Computed values

crystal; symmetry; case; method; remark; total magnetic moment per atom [Bohr magnetons per atom]; experiment
CoPd; R-3m; (11-20) surface plane, 8.0 Å film; PBE; -; 1.16; -
Fe3Ge2; P-6m2; (11-20) surface, 3.9 Å film; PBEsol; -; 1.16; -
Ni3Cl5Br; Cm; -; PBEsol; -; 0.67; -
D022 VPt3; I4/mmm; -; PBEsol; -; 0.12; saturation moment per atom 0.025 μB (4.2 K, high-field magnetization to 150 kOe)
CoAl; -; (110)-oriented film, about 10 Å thick, with Pt for the outermost Al; PBEsol; -; 0.49; -
MnFe6; C2/m; (001) surface, 16.9 Å film; PBE; doubtful; 1.12; -
RhCu; P-6m2; (11-20) surface, 4.0 Å film; PBEsol; doubtful; 0.00; -
Fe2TeO6; P4_2/mnm; (001) surface plane, 4.5 Å film; PBE; not the ground state; 0.88; -